germanium monotelluride (GeTe) (space group No. 186) was studied in rVV10, where its mean atomic volume equals 36 Å³/atom. Experimentally, GeTe (Fm-3m) has a volume of 27.16 Å³/atom (diffraction).
Ba2ZrTiO6 (space group No. 99) (input geometry with Cm symmetry) was studied in PBE, where its mean atomic volume equals 14 Å³/atom.
Hg2SeTe (space group No. 160) (+1% uniaxial deformation along [0001]) was studied in PBE, where its mean atomic volume equals 34 Å³/atom.
Within LAK, Mg3SeTe2 (space group No. 44) ((010) biaxial strain, ε = +0.75%) is found to have a mean atomic volume of 32 Å³/atom.
BiIn2GaSe6 (space group No. 146) was studied in SevenNet-0 (machine-learned potential), where its mean atomic volume equals 27 Å³/atom.
Within PBEsol, PdNiGeSi (space group No. 31) ((001) biaxial strain, ε = -0.8%) is found to have a mean atomic volume of 14 Å³/atom.
B2 NbRu (space group No. 221) was studied in PBE, where its mean atomic volume equals 16 Å³/atom. In the lab, it shows a volume of 16.14 Å³/atom (diffraction).
Within r2SCAN+D3(BJ), GeSiBi2Cl2 (space group No. 25) is found to have a mean atomic volume of 31 Å³/atom.